Calculated properties

At the hybrid DFT (HSE06) level, C12H14O6 in P21/c, monoclinic shows a theoretical minimum vertical gap between the valence and conduction bands of 3.21 eV and a theoretical E_gap with SO coupling of 3.17 eV.
At the hybrid DFT (HSE06) level, CrAgLi2F8 in Cmmm, orthorhombic shows a theoretical minimum vertical gap between the valence and conduction bands of 2.44 eV.
At the hybrid DFT (HSE06) level, AsSeCl in P21/c, monoclinic shows a theoretical minimum vertical gap between the valence and conduction bands of 2.30 eV and a theoretical E_gap with SO coupling of 1.94 eV.
According to r2SCAN+rVV10, ordered Rb0.4Na0.6I in C2/m, monoclinic has a theoretical minimum vertical gap between the valence and conduction bands of 4.12 eV and a theoretical E_gap with SO coupling of 3.87 eV.
At the hybrid DFT (HSE06) level, gallium telluride in C2/m, monoclinic shows a theoretical minimum vertical gap between the valence and conduction bands of 1.48 eV, a theoretical E_gap with SO coupling of 0.93 eV and a theoretical spin-orbit-corrected direct band-gap energy of 1.39 eV. Measurements on GaTe (P63/mmc) find a smallest direct gap of 1.45 eV (film, optical transmission). Measurements on GaTe (layered, C2/m) find a band gap of 1.66 eV (300 K).
According to GW (G0W0 from r2SCAN), barium thiocyanate in C2/c, monoclinic has a theoretical minimum vertical gap between the valence and conduction bands of 6.70 eV, a QP weight at the VBM of 0.79, a Z_CBM of 0.82, a theoretical E_gap with SO coupling of 6.69 eV and a theoretical spin-orbit-corrected direct band-gap energy of 6.71 eV.
According to hybrid DFT (HSE06), cesium bismuth molybdate in P-3, trigonal has a theoretical minimum vertical gap between the valence and conduction bands of 4.79 eV, a theoretical E_gap with SO coupling of 4.14 eV and a theoretical spin-orbit-corrected direct band-gap energy of 4.14 eV.
According to hybrid DFT (HSE06), Np2BrF6 in C2/m, monoclinic has a theoretical minimum vertical gap between the valence and conduction bands of 0.33 eV.
At the hybrid DFT (HSE06) level, magnesium gallium selenide in R-3m, rhombohedral shows a theoretical minimum vertical gap between the valence and conduction bands of 1.26 eV, a theoretical E_gap with SO coupling of 1.12 eV and a theoretical spin-orbit-corrected direct band-gap energy of 1.12 eV. In experiments on it, the band gap is 2.2 eV (290 K, optical absorption).
According to hybrid DFT (HSE06), HgCuPO4 in C2/m, monoclinic has a theoretical minimum vertical gap between the valence and conduction bands of 3.80 eV and a theoretical E_gap with SO coupling of 3.77 eV.
According to r2SCAN+rVV10, Gd6Cs2N2Te7 in C2/m, monoclinic has a theoretical minimum vertical gap between the valence and conduction bands of 1.11 eV and a theoretical E_gap with SO coupling of 0.93 eV.
According to r2SCAN+rVV10, BaGeS2 in Pmc21, orthorhombic has a theoretical minimum vertical gap between the valence and conduction bands of 1.31 eV.
According to hybrid DFT (HSE06), SnNp3Tl2S8 in R3m, rhombohedral has a theoretical minimum vertical gap between the valence and conduction bands of 1.70 eV.
At the hybrid DFT (HSE06) level, Bi3InBa3 in P63/m, hexagonal shows a theoretical minimum vertical gap between the valence and conduction bands of 1.37 eV, a theoretical E_gap with SO coupling of 0.76 eV and a theoretical spin-orbit-corrected direct band-gap energy of 1.02 eV.
According to hybrid DFT (HSE06), ZrAg2Sr2S5 in C2/m, monoclinic has a theoretical minimum vertical gap between the valence and conduction bands of 1.47 eV and a theoretical E_gap with SO coupling of 1.16 eV.
According to hybrid DFT (HSE06), KH2At in P21/m, monoclinic has a theoretical minimum vertical gap between the valence and conduction bands of 4.53 eV, a theoretical E_gap with SO coupling of 3.69 eV and a theoretical spin-orbit-corrected direct band-gap energy of 3.70 eV.
At the hybrid DFT (HSE06) level, IrInS in Pmn21, orthorhombic shows a theoretical minimum vertical gap between the valence and conduction bands of 1.21 eV, a theoretical E_gap with SO coupling of 0.83 eV and a theoretical spin-orbit-corrected direct band-gap energy of 0.98 eV.
According to hybrid DFT (HSE06), SrLaReN4 in P21/m has a theoretical minimum vertical gap between the valence and conduction bands of 3.32 eV, a theoretical E_gap with SO coupling of 3.30 eV and a theoretical spin-orbit-corrected direct band-gap energy of 3.32 eV.
According to hybrid DFT (HSE06), InCsS2 in C2/c, monoclinic has a theoretical minimum vertical gap between the valence and conduction bands of 3.36 eV and a theoretical E_gap with SO coupling of 3.33 eV.
According to hybrid DFT (HSE06), C6H6CuN8O4 in P21/c, monoclinic has a theoretical minimum vertical gap between the valence and conduction bands of 4.63 eV.
According to hybrid DFT (HSE06), ZrU2K3O9 in P3m1, trigonal has a theoretical minimum vertical gap between the valence and conduction bands of 2.87 eV.
At the hybrid DFT (HSE06) level, double perovskite MoZnSr2O6 in I4/m, tetragonal shows a theoretical minimum vertical gap between the valence and conduction bands of 3.79 eV and a theoretical E_gap with SO coupling of 3.64 eV. In experiments on it, the band gap is 2.7 eV (powder, diffuse reflectance).
At the hybrid DFT (HSE06) level, C18H48GeSi3Sn in R3, rhombohedral shows a theoretical minimum vertical gap between the valence and conduction bands of 5.58 eV, a theoretical E_gap with SO coupling of 5.44 eV and a theoretical spin-orbit-corrected direct band-gap energy of 5.52 eV.
According to hybrid DFT (HSE06), ordered K0.25Li0.75US3 in Im-3, cubic has a theoretical minimum vertical gap between the valence and conduction bands of 2.24 eV.
At the GW (G0W0 from r2SCAN) level, alpha-BaZrP2O8 in C2/m, monoclinic shows a theoretical minimum vertical gap between the valence and conduction bands of 7.60 eV, a QP weight at the VBM of 0.79, a Z_CBM of 0.82, a theoretical E_gap with SO coupling of 7.55 eV and a theoretical spin-orbit-corrected direct band-gap energy of 7.59 eV.
According to DFT (r2SCAN), Cs2HgC2O6 in C2/m, monoclinic has a theoretical minimum vertical gap between the valence and conduction bands of 1.47 eV and a theoretical E_gap with SO coupling of 1.39 eV.
According to hybrid DFT (HSE06), TbPaMoO6 in P42nm (remark: 4f levels left out) has a theoretical minimum vertical gap between the valence and conduction bands of 1.83 eV.
According to hybrid DFT (HSE06), CrGaMgS4 in Imma, orthorhombic has a theoretical minimum vertical gap between the valence and conduction bands of 2.34 eV.
According to hybrid DFT (HSE06), TcNa3Cl7 in Cm, monoclinic has a theoretical minimum vertical gap between the valence and conduction bands of 3.20 eV.
According to hybrid DFT (HSE06), Na2AgAsO4 in Pmn21 has a theoretical minimum vertical gap between the valence and conduction bands of 3.60 eV and a theoretical E_gap with SO coupling of 3.25 eV.
According to hybrid DFT (HSE06), InAuZn2S4 in I-42m, tetragonal has a theoretical minimum vertical gap between the valence and conduction bands of 1.59 eV, a theoretical E_gap with SO coupling of 1.51 eV and a theoretical spin-orbit-corrected direct band-gap energy of 1.51 eV.
According to hybrid DFT (HSE06), VCuSrTe3 in P21/m, monoclinic has a theoretical minimum vertical gap between the valence and conduction bands of 0.59 eV.